Computed values

DFT-LDA predicts that O8Sn3Zn2 (C2/m, no. 12) has a volume of 12.0 Å³/atom.
PET-OMat-S (machine-learned potential) gives Ge4ScV (F222, no. 22) ((010) in-plane biaxial strain of +1%) a volume of 16.9 Å³/atom.
DFT-LDA gives GST124 (GeSb2Te4) (I-4m2, no. 119) (under 4 GPa pressure) a volume of 28.2 Å³/atom.
revPBE gives PZT 50/50 (Pb2ZrTiO6) (Imm2, no. 44) (shear strain of +4.5% between the [010] and [001] directions) a calculated smallest direct gap of 2.839 eV.
r²SCAN gives Fe3NiB2 (Cmcm) (+1% biaxial strain in the (001) plane) a lattice constant a of 7.181 Å, a lattice constant b of 7.338 Å, a lattice constant c of 4.148 Å, a density of 7.532 g/cm³, a mean distance to the nearest neighbour of 2.139 Å and a shortest distance from Fe to its first shell of neighbours of 2.180 Å.
GGA-PBE predicts that GePt4Si3 (Cmc21, no. 36) ((001) in-plane biaxial strain of -0.5%) has a volume of 15.7 Å³/atom.
GGA-PBEsol predicts that La4O9Y2 (C2/m, no. 12) (under 10 GPa pressure) has a lattice constant a of 13.07 Å, a lattice constant b of 3.772 Å, a lattice constant c of 8.659 Å, a density of 6.950 g/cm³, a mean distance to the nearest neighbour of 2.279 Å and a shortest distance from La to its first shell of neighbours of 2.293 Å.
GGA-PBE gives N6Nb3TaTi2 (Cm, no. 8) a volume of 10.4 Å³/atom.
MACE-MPA-0 (machine-learned potential) predicts that CaO6Sc2Sn (R3, no. 146) has a shear modulus (Hill average) of 68.75 GPa, a Young's modulus (Hill average) of 178.2 GPa, an elastic constant C11 of 257.4 GPa, an elastic constant C12 of 119.1 GPa, an elastic constant C13 of 88.75 GPa and an elastic constant C33 of 213.8 GPa.
GGA-PBEsol gives O6PbRu2Sr (Amm2, no. 38) (lattice fixed to that of BaSrRu2O6) a density of states within about 0.2 eV of the Fermi level of 0.638 states/eV per atom.
PET-OMAD-S+D3(BJ) (machine-learned potential) predicts that SnGeS2Se2 (Pm) (+2.4% uniaxial strain along [001]) has a lowest optical phonon at the zone centre (negative if imaginary) of 78.85 cm⁻¹.
r²SCAN predicts that Al4Ni2PtRu (R-3m, no. 166) (remark: doubtful: it includes the strain energy of another functional's geometry) has a formation energy of -0.79 eV/atom.
GGA-PBEsol predicts that strontium iodide (SrI2) (Fm-3m, no. 225) has a Poisson's ratio (Hill average) of 0.353, a longitudinal speed of sound in a polycrystal of 2.793 km/s, a transverse speed of sound in a polycrystal of 1.332 km/s and an elastic Debye temperature of 129.1 K.
PET-OMAD-S+D3(BJ) (machine-learned potential) predicts that CdPSe3 (R-3, no. 148) ((0001) in-plane biaxial strain of +1%) has a volume of 22.7 Å³/atom.
GGA-PBEsol gives BaReO3 (P63mc) (+2% biaxial strain in the (0001) plane, other dimensions held) a mean distance to the nearest neighbour of 2.155 Å, a shortest distance from Re to its first shell of neighbours of 2.013 Å and a longest distance from Re to its first shell of neighbours of 2.030 Å.
SCAN gives AlInN2 (R-3m) (remark: doubtful: it includes the strain energy of another functional's geometry) a formation energy of -0.51 eV/atom.
GGA-PBEsol gives t-hafnium oxide (remark: doubtful) a hole mass (harmonic mean over directions) of 1.248 m_e.
GGA-PBEsol predicts that Ir3LaSi2 (P6/mmm, no. 191) (under 5 GPa pressure) has a density of states within about 0.2 eV of the Fermi level of 0.247 states/eV per atom.
GFN1-xTB (tight binding) gives Pb3Se4Sn (P4/mmm, no. 123) (+0.8% [110] uniaxial strain) a volume of 25.2 Å³/atom.
GGA-PBE gives A15 V3Pt (Pm-3n) (-1.5% biaxial strain in the (110) plane) a volume of 13.7 Å³/atom. In experiments on unstrained V3Pt (Pm-3n), the volume is 13.89 Å³/atom (diffraction).
PET-OMAD-S (machine-learned potential) predicts that B4C2Sn (R3m) (remark: doubtful: it includes the strain energy of another functional's geometry) has a formation energy of 0.74 eV/atom.
r²SCAN predicts that GeSiW (P3212, no. 153) (+0.75% [0001] uniaxial strain) has an energy relative to the unstrained cell of 0.783 meV/atom and a uniaxial stress, positive in tension of 2.309 GPa.
GFN1-xTB (tight binding) gives hexagonal close-packed iridium a lowest optical phonon at the zone centre (negative if imaginary) of 64.97 cm⁻¹.
PET-OMat-S (machine-learned potential) gives NbO10PTa2 (Pm, no. 6) a lowest optical phonon at the zone centre (negative if imaginary) of -501.6 cm⁻¹.
r²SCAN gives IrSi2Ti (Pmmm, no. 47) a density of states within about 0.2 eV of the Fermi level of 0.477 states/eV per atom and a mean Fermi velocity of 4.821 10⁵ m/s.
GGA-PBE predicts that an atomically thin sheet of carbon (C) has a lowest optical phonon at the zone centre (negative if imaginary) of 869.9 cm⁻¹.
LDA (VWN) predicts that Fe2NiPt (Pmmm, no. 47) has a magnetic moment of 1.58 μB/atom.
GGA-PBEsol gives 14H-silicon carbide a lattice constant a of 3.079 Å, a lattice constant c of 35.24 Å, a density of 3.223 g/cm³, a mean distance to the nearest neighbour of 1.885 Å, a shortest distance from C to its first shell of neighbours of 1.884 Å and a longest distance from C to its first shell of neighbours of 1.893 Å. As measured, it has a = 3.08, c = 35.277 Å (diffraction). As measured, SiC (6H, P63mc) has a density of 3.22 g/cm³ (ceramic, 298 K, hot-pressed SiC-N grade, minor sintering additives, about 0.6 wt% O).
GGA-PBEsol predicts that GeSi7 (R3, no. 146) (-1.5% biaxial (0001) strain at constant perpendicular cell length) (remark: doubtful) has a density of states within about 0.2 eV of the Fermi level of 0.130 states/eV per atom.
HSE06@PBE predicts that HfSe8Sn2Zr (C2, no. 5) ((010) in-plane biaxial strain of -2%) (remark: doubtful: the step to a band edge, which was taken from another method's bands, may not hold here) has a calculated band gap of 1.64 eV.
GGA-PBEsol gives B6N5P (Cm, no. 8) (+2% biaxial (010) strain at constant perpendicular cell length) an electron effective mass of 0.45 m_e.
GGA-PBEsol gives BaO6SrZr2 (P4/mmm, no. 123) ((110) in-plane biaxial strain of -1.6%) a calculated band gap of 2.99 eV.